Crystal  Space group  Method  Remark  Highest optical phonon frequency at Γ [cm-1]  experiment
matlockite-type bismuthyl iodide  -  PBEsol, harmonic, on the crystal relaxed again in that  without LO-TO splitting  437  -
CaF2  Fm-3m  optB86b-vdW  without LO-TO splitting  323  highest zone-centre phonon 323 cm⁻¹ (fluorite, single crystal, 300 K, Raman spectroscopy)
cubic boron arsenide  -  vdW-DF3-opt2  without LO-TO splitting  681  highest zone-centre phonon 698 cm⁻¹ (zinc blende, single crystal, 294 K, Raman spectroscopy)
BiCu3S3  P2_12_12_1  HSEsol  without LO-TO splitting  358  BiCu3S3 (P212121): highest zone-centre phonon 331 cm⁻¹ (film, Raman)